* Ir5Ru3 in #38, point defect Cu(Ru) (site 1 of 3), 8.33% Cu: optB88-vdW density of states within about 0.4 eV of the Fermi level 1.013 states/eV per atom
* (0001)-oriented HfSn2 surface in #180, 12.8 Å film: PET-OMAD-S (machine-learned potential) surface energy 1.23 J/m2
* (010)-oriented ordered Sc0.5Al0.5N surface in #59, 8.7 Å film: HSE ionization energy 4.60 eV
* (11-20)-oriented WC-type CTa surface in #187, 9.1 Å film: GGA-PBE density of states within about 0.2 eV of the Fermi level 0.550 states/eV per atom
* (010)-oriented O2Ti surface in #62, 3.8 Å film: RPBE electron affinity 4.08 eV; vs measured: O2Ti (rutile, P42/mnm): electron affinity = 4 eV (single crystal, vacuum-reduced n-type, derived using Au work function 4.9 eV, Au Schottky barrier height)
* AgAl5 in #10: EAM (force field) bulk modulus 91 GPa
* Ca2ClFeO3 in #129: PBE+D3(BJ) lattice constant a 3.805 Å, lattice constant c 13.66 Å, density 3.686 g/cm³, mean distance to the nearest neighbour 2.180 Å, mean spacing of the layers 13.66 Å; vs measured: a = 3.839, c = 13.673 Å
* ordered In0.75Al0.25P0.75As0.25 in #39: BLYP+D3(BJ) volume 25.2 Å³/atom
* SiO2 in Pna21, (100) surface, 10.2 Å film: GGA-PBE ionization energy 6.86 eV; vs measured: SiO2 (amorphous): ionisation energy = 9.4 eV
* (001)-oriented orthorhombic PRuZr surface, 10.9 Å film: GGA-PBE density of states within about 0.2 eV of the Fermi level 0.757 states/eV per atom
* In3Ga3Sb2As4 in Cm, (010) surface, 12.8 Å film: r²SCAN mean distance to the nearest neighbour 2.539 Å, distance between the film's outermost nuclei 11.55 Å, shortest distance between two atoms 2.445 Å
* CdHgSeTe in P3m1, neutral Hg-on-Se antisite, 36-atom cell, from the pure elements: GGA-PBEsol formation energy 2.54 eV
* B20 CoGe in P213, (001) surface, 11.6 Å film: LDA work function 4.52 eV
* GeN4Si2 in #74: PET-MAD-S 1.6 (machine-learned potential) volume 8.8 Å³/atom
* GaS in #160, ultrathin sheet, 2 layers: PBE0@PBE calculated band gap 3.49 eV; vs measured: GaS (3-layer polytype, R3m): band gap = 2.53 eV (nanostructure, optical)
* BiGe2Sb3Se6Te2 in #8: optB88-vdW (remark: doubtful: it includes the strain energy of another functional's geometry) formation energy -0.15 eV/atom
* MoP in #156, neutral point defect v(Mo), 36-atom cell, Mo-rich: GGA-PBEsol formation energy 2.42 eV
* SiS2 in P42/nmc, sheet, 1 layer: PBE+D3(BJ) ionization energy 5.51 eV
* CGe3Si2 in #44: GGA-PBEsol formation energy 0.34 eV/atom
* r-BN, ultrathin sheet, 2 layers: optB86b-vdW (remark: doubtful) ionization energy 5.87 eV
* chalcopyrite MgP2Si: PET-OMat-S (machine-learned potential) formation energy -0.43 eV/atom
* ordered Sn0.25Si0.75 in #160: r²SCAN calculated band gap 0.39 eV
* H3KMg in #221, neutral point defect v(Mg), 40-atom cell, from the pure elements: GGA-PBEsol formation energy 5.40 eV
* GaLuO3 in R3c: MACE-MPA-0 (machine-learned potential) bulk modulus 151 GPa
* RuCoSi2 in P21, (100) surface, 13.7 Å film: GGA-PBEsol net magnetic moment 0.07 μB/atom
* InN, film with its surfaces parallel to the (11-20) planes, about 7 Å thick, with Ga for the outermost In: GGA-PBEsol ionization energy 5.73 eV
* Na6O2BrCl in Fm-3m, neutral Na vacancy, 40-atom cell: r²SCAN net spin moment of the cell 0.995 μB, largest spin moment on one atom 0.343 μB
* MgCd2Te3 in Cm: GGA-PBEsol volume 33.9 Å³/atom
* BiS3Sb3Se2Te in #8: PBE+D4 energy of mixing from BiSb3Se2Te4 and BiSb3Se2S4 in the Cm structure 41.57 meV/atom
* ordered Ge0.25Si0.75O2 in #65, neutral point defect v(Si) (site 1 of 2), 24-atom cell, from the pure elements: PET-OMat-S (machine-learned potential) formation energy 13.66 eV
* In2Ga4SeS5, sheet: r2SCAN+D3(BJ)-ATM (remark: doubtful) electron affinity 3.95 eV
* NaCl-type CsI: GGA-PBE volume 60.7 Å³/atom; vs measured: CsI (Pm-3m): volume = 47.62 Å³/atom (diffraction)